PET-MAD-S 1.6 (machine-learned potential) predicts that Nb2MoW3 [P3m1] has a formation energy of -0.04 eV per atom.
PBE predicts that Cd3STe2 [I-4m2, no. 119] has a formation energy of -0.48 eV per atom.
PBE predicts that the yttrium niobium silicide YNbSi4 [Amm2, no. 38] has a lattice constant a of 3.669 Å, a lattice constant b of 3.671 Å, a lattice constant c of 15.42 Å, a density of 4.705 g/cm³, a mean distance to the nearest neighbour of 2.575 Å and a shortest distance between two atoms of 2.371 Å.
SevenNet-l3i5 (machine-learned potential) gives N substituting for S in MnS [R-3m] (1 in 14) a substitution energy of 1.58 eV.
SevenNet-0 (machine-learned potential) predicts that the lanthanum lutetium aluminum oxide La2LuAlO6 [C2/m, no. 12] has a bulk modulus of 155 GPa.
HSE03 gives the (001) surface of Ru2GeSi [P21] (9.5 Å film) (remark: doubtful: the step to a band edge, which was taken from another method's bands, may not hold here) an ionization energy of 4.82 eV.
PBEsol predicts that the (0001) surface of hcp Mg [P63/mmc] (20.6 Å film) has a density of states within about 0.2 eV of the Fermi level of 0.430 states/eV per atom.
Experiment gives SnO (P4/nmm) an optical gap of 4.2 eV (nanostructure, 1 layer, electron energy-loss onset). HSE06@PBE gives a freestanding sheet of SnO (tin monoxide) [Pmn21, no. 31] (2-layer-thick film) a calculated band gap of 2.83 eV.
PBE predicts that a neutral missing aluminum atom (site 2 of 6) in ordered AlP0.5As0.5 [Pm, no. 6] (periodic cell with 24 atoms) (remark: doubtful: the cell, or its vacuum, may be too small for this result) has a net spin moment of the cell of 0.994 μB and a largest spin moment on one atom of 0.176 μB.
LDA predicts that a sheet of HfZrV2S3Se5 (remark: doubtful) has a work function of 5.62 eV.
HSE06@PBE predicts that the (100) face of ordered Al0.5Ga0.5As [P-4m2, no. 115] (thickness t = 18.3 Å) has a calculated smallest direct gap of 1.807 eV.
r2SCAN gives a freestanding sheet of MoSeTe [Pmn21, no. 31] (3-layer-thick film) (remark: doubtful) a work function of 4.40 eV.
vdW-DF-C09 predicts that a nitrogen atom occupying an oxygen lattice site (6-fold site) in A-type yttria [P-3m1, no. 164] (11.1% N doping) has a net spin moment of the cell of 1 μB and a largest spin moment on one atom of 0.773 μB.
PBE0@PBE gives a freestanding sheet of SnSSe [P3m1, no. 156] (3-layer-thick film) (remark: doubtful) an electron affinity of 5.07 eV.
rev-vdW-DF2 predicts that a freestanding sheet of NiPO3 [C2/m, no. 12] (1 layer thick) (remark: not the ground state) has a mean distance to the nearest neighbour of 1.678 Å, a height between the outermost atoms of 2.678 Å and a lattice constant a of 4.860 Å.
PBEsol predicts that a neutral missing silicon atom (site 1 of 2) in HfSi5N8 [I-4, no. 82] (28-atom simulation cell, with respect to the elemental phases) (remark: doubtful) has a formation energy of 7.94 eV.
LDA gives the (110) face of ordered Zr0.5Hf0.5N [P4/mmm, no. 123] (thickness t = 6.8 Å) a work function of 2.46 eV.
PBEsol predicts that a (11-20)-oriented film of SrRbCO3F (roughly 8 Å in thickness, outermost O sites occupied by S) has an ionization energy of 5.24 eV.
PET-OMat-S+D3(BJ) (machine-learned potential) gives a sheet of Bi4AsTe4Cl [C2/m] (1 layer) a formation energy of -0.18 eV per atom.
LDA gives a freestanding sheet of InTe (indium monotelluride) [R3m, no. 160] (2-layer-thick film) (remark: doubtful) an electron affinity of 4.20 eV.
PET-OMat-S (machine-learned potential) gives the hafnium aluminum germanide Hf8Al3Ge [P422, no. 89] a transverse speed of sound in a polycrystal of 2.363 km/s and an elastic Debye temperature of 288.1 K.
MACE-MPA-0 (machine-learned potential) predicts that neutral hafnium on the aluminum site (site 1 of 2) in C14 Al2Hf [P63/mmc, no. 194] (36-site supercell, μ_Al at the Al-rich limit) has a formation energy of 2.22 eV.
Experiment gives TiH2 (Fm-3m) a = 4.44 Å (fcc) and a density of 3.75 g/cm³ (fcc). PBEsol gives delta-TiH2 [Fm-3m] a lattice constant a of 4.375 Å, a density of 3.957 g/cm³, a mean distance to the nearest neighbour of 1.894 Å and a shortest distance between two atoms of 1.894 Å.
PBE+D4 gives the (11-20) face of wurtzite indium nitride (thickness t = 5.3 Å) an ionization energy of 5.17 eV.
r2SCAN predicts that a neutral S vacancy in rock-salt MgS [Fm-3m] (54-atom cell) has a mean outward shift of the defect site's first shell of neighbours of -0.070 Å and a largest shift of a host atom of 0.070 Å.
PBEsol gives the (10-10) face of ZrN (zirconium nitride) [P63/mmc, no. 194] (thickness t = 5.5 Å) a surface energy of 2.28 J/m².
PBE gives the (100) face of marcasite-type ruthenium diantimonide (thickness t = 9.0 Å) a mean distance to the nearest neighbour of 2.592 Å, a distance between the film's outermost nuclei of 8.269 Å and a shortest distance between two atoms of 2.563 Å.
PBE gives the (010) face of monoclinic zirconium dioxide [P21/c, no. 14] (thickness t = 5.2 Å) an ionization energy of 3.88 eV.
RPBE predicts that the (110) face of intermetallic MoFeCuMg [P4mm, no. 99] (thickness t = 5.6 Å) has a density of states within about 0.2 eV of the Fermi level of 1.089 states/eV per atom, a spin polarisation near the Fermi level of -22.75 % and a largest spin moment on one atom of 2.678 μB.
As measured, MnAlGe (P4/nmm) has a volume of 15.15 Å³/atom (diffraction). PBEsol predicts that Cu2Sb-type manganese aluminum germanide has a volume of 14.5 Å³ per atom.
WC gives an iron atom occupying a tin lattice site (next to 5 S and 1 Se) in ordered SnS1.5Se0.5 [Ima2, no. 46] (1/8 substitution) (remark: doubtful: it includes the strain energy of another functional's geometry) a substitution energy of 0.55 eV.
PBEsol predicts that the (100) surface of GaBi [P4/nmm] (7.0 Å film) (remark: doubtful: it includes the strain energy of another functional's geometry) has a surface energy of 0.56 J/m².